Compound, Space group, Case, Theory, Remark, Result, measured
MgCdSi2As4, I-4, -1.2% uniaxial strain along [110], DFT (PBEsol), doubtful, mean electronic relative permittivity 11.78; long-wavelength refractive index (mean over directions) 3.432, -
intermetallic TiNbRu3Ga, Amm2, uniaxially strained by -3% along [001], DFT (r2SCAN), -, longest distance from Nb to its first shell of neighbours 3.142 Å; mean transverse strain 0.986 %, -
Y3As2Bi, P-3m1, -0.8% biaxial strain in the (0001) plane, hybrid DFT (HSE06), -, volume 26.4 Å³ per atom, -
metallic rhodium, P63/mmc, -1% equibiaxial strain in (0001), DFT (PBEsol), -, resistivity at 300 K 6.6 μΩ cm, "unstrained Rh (fcc, Fm-3m): resistivity = 4.51 μΩ cm (293 K)"
hafnium tin platinum sulfide (HfSn2PtS8), C2/m, -, DFT (PBEsol), -, volume 22.2 Å³ per atom, -
ZnTeO4, P2/c, -, MACE-MPA-0 (machine-learned potential), -, volume 11.7 Å³ per atom, -
In5Sb3Te3, Pmm2, -, DFT (PBEsol), -, formation energy -0.14 eV per atom, -
scandium silver telluride (ScAgTe2), P-3m1, -, r2SCAN+D3(BJ), -, volume 25.9 Å³ per atom, -
titanium vanadium silicide (TiVSi), P4/nmm, uniaxially strained by +2% along [100], MACE-MPA-0 (machine-learned potential), -, volume 14.3 Å³ per atom, -
intermetallic Ag3CeBi2, P-3m1, -, PET-OMat-S (machine-learned potential), without LO-TO splitting, highest zone-center phonon frequency 115 cm⁻¹, -
AlBN2, R3m, under 4.5 GPa pressure, DFT (r2SCAN), -, change in volume -1.669 %, -
intermetallic La3RuZn2, P4/mmm, -0.8% equibiaxial strain in (001), hybrid DFT (HSE06), -, "density of states within about 0.2 eV of the Fermi level 0.863 states/eV per atom; energy relative to the unstrained cell 0.562 meV/atom; mean in-plane stress, positive in tension -0.636 GPa", -
AlN, F-43m, +2% biaxial strain in the (001) plane, optB88-vdW, -, "energy relative to the unstrained cell 6.766 meV/atom; mean in-plane stress, positive in tension 4.870 GPa", -
I2Br, C2, uniaxially strained by +3% along [010], vdW-DF-C09, -, calculated band gap 0.79 eV, -
intermetallic HfCo2Ag, P4/mmm, fixed HfCo2Cu cell, BEEF-vdW, -, lowest optical phonon at the zone centre (negative if imaginary) 128.4 cm⁻¹, -
KAlSe2, I-42d, -, DFT (PBEsol), -, formation energy -1.08 eV per atom, -
intermetallic TiNb7, P4/mmm, -, r2SCAN+D3(BJ)-ATM, -, volume 17.7 Å³ per atom, -
titanium sesquisulfide, R-3m, -, rVV10, doubtful: it relaxed to a cell whose proportions differ from the given one's by over 8%, lowest optical phonon at the zone centre (negative if imaginary) 98.39 cm⁻¹, -
In4N3Sb, R3m, -, DFT (PBEsol), -, formation energy 0.12 eV per atom, -
K2Ag2Cd2SeS3, P1, -, DFT (r2SCAN), -, hole mass (harmonic mean over directions) 1.010 m_e; highest zone-centre vibration of the computed cell 337.6 cm⁻¹, -
NaSnH, P21/m, -, PET-MAD-S 1.6 (machine-learned potential), without LO-TO splitting, highest zone-center phonon frequency 1418 cm⁻¹, -
Mg2LiCuV2O8, Amm2, -, DFT (r2SCAN), -, mean distance from Li to its 4 nearest neighbours 2.008 Å, -
intermetallic BaZnGa2Al, I-4m2, uniaxially strained by +2% along [001], MS-PBEl, -, volume 22.6 Å³ per atom, -
Si4C3Ge, I-42m, -, MN12-SX, -, calculated smallest direct gap 1.023 eV, -
InSeS, P21/c, -, DFT (PBEsol), -, lowest optical phonon at the zone centre (negative if imaginary) 34.11 cm⁻¹; mean electronic relative permittivity 8.665; mean lattice thermal conductivity at 300 K 1.521 W/(m K); mean lattice thermal conductivity at 300 K with a single isotope of each element 1.526 W/(m K); long-wavelength refractive index (mean over directions) 2.944, -
gold silver chloride (AuAgCl6), P312, strained +2.25% in shear between [0001] and [1-100], PBE0, -, calculated smallest direct gap 1.579 eV, -
intermetallic LaPtZn2, R3m, -, vdW-DF-C09, -, formation energy -0.60 eV per atom, -
Al4NP3, Cm, -, SOGGA, -, hole mass (harmonic mean over directions) 0.362 m_e; shear modulus (Hill average) 50.16 GPa; Young's modulus (Hill average) 129.3 GPa; highest zone-centre vibration of the computed cell 637.1 cm⁻¹; Poisson's ratio (Hill average) 0.289; Vickers hardness (empirical estimate) 7.573 GPa, -
barium magnesium silver germanide (BaMgAgGe2), I-4m2, -, PET-OMAD-S (machine-learned potential), -, lowest optical phonon at the zone centre (negative if imaginary) 58.01 cm⁻¹, -
Mg3GeN3, R-3, -, r2SCAN+SOC, -, formation energy -0.68 eV per atom, -
tetragonal germanium oxide, -, strained +3% in shear between [001] and [100], DFT (PBEsol), without LO-TO splitting, highest zone-center phonon frequency 818 cm⁻¹, "unstrained GeO2 (rutile-type, P42/mnm): highest zone-centre phonon = 873 cm⁻¹ (300 K, micro-Raman spectroscopy)"
intermetallic Ba2NiLi, R3m, -, hybrid DFT (HSE06), -, density of states within about 0.2 eV of the Fermi level 0.925 states/eV per atom; mean Fermi velocity 2.831 10⁵ m/s, -